First-principles data

Within DFT-PBE, monoclinic AuCuSn₂ [C2/m, monoclinic] (-2% uniaxial strain along [001]) is found to have a cell volume per atom of 21.4 Å^3/atom.
tetragonal HfWO₅ [I4mm, tetragonal] was studied in DFT-PBEsol, where its cell volume per atom equals 19.2 Å^3/atom.
Within DFT-PBE, modderite (cobalt arsenide) (-1.5% biaxial strain in the (001) plane) is found to have a cell volume per atom of 13.3 Å^3/atom. In the lab, unstrained CoAs (Pnma) shows a volume of 13.52 Å³/atom (diffraction).
cubic In (indium) [Im3̄m, cubic] was studied in DFT-PBEsol, where its cell volume per atom equals 25.8 Å^3/atom. Experiment gives In (I4/mmm) a volume of 26.14 Å³/atom (diffraction).
Within DFT-PBEsol, TiNbRu4IrAl3 [Amm2] (-2.25% biaxial strain in the (100) plane) is found to have a cell volume per atom of 13.7 Å^3/atom.
Within DFT-PBE, hexagonal Tl₃Al [P6̄m2, hexagonal] (at 1 GPa) is found to have a cell volume per atom of 27.2 Å^3/atom.
rhombohedral C (carbon) [R3̄m, rhombohedral] (-1.6% biaxial strain in the (0001) plane) was studied in GFN1-xTB (tight binding), where its cell volume per atom equals 8.4 Å^3/atom. In experiments on unstrained C (Fd-3m), the volume is 5.67 Å³/atom (diffraction).
Sn3Si4Ge7 [R3m] was studied in DFT-r2SCAN, where its cell volume per atom equals 24.4 Å^3/atom.
orthorhombic Pd₃AlPb₂Br₂ [Imm2, orthorhombic] was studied in rev-vdW-DF2, where its cell volume per atom equals 24.3 Å^3/atom.
Within AM05, cubic LiPdGa₂ [Fm3̄m, cubic] (+0.8% biaxial strain in the (001) plane) is found to have a cell volume per atom of 14.2 Å^3/atom. Measurements on unstrained LiPdGa2 (Fm-3m) find a volume of 13.87 Å³/atom (diffraction).
Within DFT (LDA), L21 MnPd₂Al is found to have a cell volume per atom of 13.7 Å^3/atom.
Sr2ZrPbO6 [P4/mmm] was studied in AM05, where its cell volume per atom equals 14.6 Å^3/atom.
Within GFN1-xTB (tight binding), Ga4NP3 [R3m] is found to have a cell volume per atom of 20.3 Å^3/atom.
Within DFT-PBE, rhombohedral ordered CdS₀.₂Se₀.₄Te₀.₄ [R3m, rhombohedral] is found to have a cell volume per atom of 31.5 Å^3/atom.
24R-zinc sulphide was studied in DFT-PBEsol, where its cell volume per atom equals 19.1 Å^3/atom. As measured, ZnS (10-layer polytype, P63mc) has a volume of 19.76 Å³/atom (diffraction).
Within DFT-r2SCAN, orthorhombic Ru₅NiGe₃Si₃ [Imm2, orthorhombic] (+1.6% uniaxial strain along [010]) is found to have a cell volume per atom of 13.0 Å^3/atom.
tetragonal ordered Hf₀.₂Zr₀.₈N [I4/m, tetragonal] was studied in DFT-r2SCAN, where its cell volume per atom equals 12.0 Å^3/atom.
trigonal ordered Hg₀.₂₅Cd₀.₇₅S₀.₅Se₀.₅ [P3m1, trigonal] (+3% biaxial strain in the (0001) plane) was studied in DFT-PBE, where its cell volume per atom equals 29.0 Å^3/atom.
Within DFT-PBE, hexagonal Cu₃Sn [P6₃/mmc, hexagonal] is found to have a cell volume per atom of 14.7 Å^3/atom. When Cu3Sn (Cmcm) is measured, the volume is 14.28 Å³/atom (293 K, diffraction).
tetragonal CuO (cupric oxide) [P4₂/mmc, tetragonal] (-1.5% biaxial strain in the (001) plane) was studied in DFT-PBE, where its cell volume per atom equals 11.0 Å^3/atom. Experimentally, unstrained CuO (C2/c) has a volume of 10.13 Å³/atom (diffraction).
Within PET-OMat-S (machine-learned potential), CSi7 [P-43m] is found to have a cell volume per atom of 17.5 Å^3/atom.
InN (indium nitride) was studied in PBE+D3(BJ), where its cell volume per atom equals 15.8 Å^3/atom. Experiment gives it a volume of 15.39 Å³/atom (diffraction).
InAlPBi [Pmm2] was studied in revPBE+D3(BJ), where its cell volume per atom equals 27.9 Å^3/atom.
Within DFT-PBEsol, PtCoO₂ delafossite (+1% uniaxial strain along [0001]) is found to have a cell volume per atom of 10.1 Å^3/atom.